Calculated properties

A neutral germanium-on-silicon antisite defect (next to 2 C) in Si₂CGe (P4̄m2) (32-atom simulation cell) was studied in PBEsol, where its density of electronic states g(E) within roughly 0.4 eV on either side of the Fermi level equals 0.142 states/eV per atom. Within revPBE, a neutral phosphorus-on-gallium antisite defect (site 5 of 5) in Ga₅AlP₆ (P1) (24-atom simulation cell) is found to have a theoretical energy separation between the highest filled and lowest empty states of 0.000 eV. TiO2(B) (C2/m) was studied in rigid-ion Morse (force field) (remark: doubtful: it relaxed to a cell whose proportions differ from the given one's by over 8%), where its average volume per atom equals 12.3 Å³/atom. As measured, TiO2 (P42/mnm) has a volume of 10.39 Å³/atom (300 K, diffraction). The (110) facet of LaB₆ (Pm3̄m) (8.8 Å thin film) was studied in PBE, where its mean nearest-neighbour (NN) spacing equals 1.871 angstrom, its geometric slab thickness excluding atomic radii equals 7.599 angstrom and its minimum nearest-neighbour distance equals 1.657 angstrom. Within SevenNet-0 (machine-learned potential), the (001) facet of Al (Fm3̄m) (6.1 Å thin film) is found to have a surface energy γ of 0.73 J/m2. In experiments on Al (fcc, Fm-3m), the mean surface energy is 1.14 J/m². Within PBE+D3, the (112̄0) facet of Al₄P₃As (R3m) (9.8 Å thin film) is found to have an E_vac − E_CBM of 4.77 eV. The (100) facet of LaAlO₃ (I4/mcm) (8.1 Å thin film) was studied in PBE, where its E_vac − E_CBM equals 2.38 eV. The (101̄0) facet of YSc₂N₃ (P3̄m1) (11.3 Å thin film) was studied in PW91 (remark: doubtful: it includes the strain energy of another functional's geometry), where its surface energy γ equals 3.12 J/m2.